The (100) surface of Cs2TiBrICl4 (space group I4mm) (11.1 Å film) was studied in LDA, where its ionization energy equals 6.3 eV.

Within vdW-DF-C09, the (11-20) surface of Ga2NP (space group P3m1) (7.0 Å film) is found to have an ionization energy of 5.3 eV.

The (100) surface plane of Na₄AgCl₅ (space group Immm, No. 71) (8.0-Å-thick slab) was studied in GGA-PBE, where its ionization energy equals 5.6 eV.

Within r2SCAN+D3(BJ), an isolated sheet of BiSb₅Te₉ (space group Cm, No. 8) (1L nanosheet) is found to have an ionization energy of 5.1 eV.

A (112̄0)-oriented slab of Y₂ScAlO₆ (approximately 8 Å thick, with Se on the outermost O sites) was studied in HSEsol, where its ionization energy equals 7.4 eV.

An isolated sheet of Hf₂S₂SeTe was studied in GGA-PBEsol, where its ionization energy equals 4.9 eV.

The (001) surface plane of aluminum phosphate (space group P2₁, No. 4) (4.5-Å-thick slab) was studied in revPBE+D3(BJ), where its ionization energy equals 8.2 eV.

Within rev-vdW-DF2, an isolated sheet of alpha-tin selenide (space group Pnma, No. 62) (1L nanosheet) is found to have an ionization energy of 4.5 eV. As measured, SnSe (orthorhombic (GeS-type, Pnma)) has an ionisation energy of 4.92 eV ((100) face, XPS secondary cut-off).